First-principles data

Crystal; Space group; Theory; Volume [Å³ per atom]; observed
KHgAsO4; I-4; DFT-r2SCAN; 19.5; -
β-Hg2MoO4; -; r2SCAN+rVV10; 17.4; -
Sr2BiAlS5; Cmc21; DFT-r2SCAN; 24.6; -
orthorhombic RaCuCmS3; Cmcm; r2SCAN+rVV10; 24.3; -
monoclinic Cs6Au5Br; C2/m; DFT-r2SCAN; 48.3; -
monoclinic RbYW2O8; C2/c; DFT-r2SCAN; 13.4; -
orthorhombic C6H2Br2N2O; P2_12_12_1; r2SCAN+rVV10; 13.7; volume 13.87 Å³/atom (200 K, diffraction)
rhombohedral ZrTi6Sn4; R-3m; DFT-r2SCAN; 19.5; -
Ba2Au6SnSi; R-3m; DFT-r2SCAN; 25.1; -
Y2ZnGa3; Fmmm; DFT-r2SCAN; 20.2; -
trigonal HfTiBiP; P-3m1; DFT-r2SCAN; 20.0; -
orthorhombic NbRu4Al3; Pmmm; DFT-r2SCAN; 13.9; -
cubic LaIrP; P2_13; DFT-r2SCAN; 20.9; -
Tl3AtBr2; Immm; r2SCAN+rVV10; 38.6; -
triclinic AgCu2SiF8; P-1; DFT-r2SCAN; 12.3; -
Ca2Pt4Zn3Ge; P-4m2; DFT-r2SCAN; 18.5; -
tetragonal La2CuAg; P4/mmm; DFT-r2SCAN; 25.9; -
monoclinic MgPd2F8; C2/m; DFT-r2SCAN; 12.3; -
trigonal K3TmNb2O8; P-3m1; DFT-r2SCAN; 17.1; -
tetragonal LiCuPu2O2Se2; P-4m2; DFT-r2SCAN; 17.4; -
monoclinic NaSrTaS4; P2_1/m; r2SCAN+rVV10; 25.3; -
tetragonal NaLiBaGeS4; I-4; DFT-r2SCAN; 23.7; -
Sr3Ga2Ge4; C2/m; DFT-r2SCAN; 25.1; -
Y2VNi9; P4/mmm; DFT-r2SCAN; 12.9; -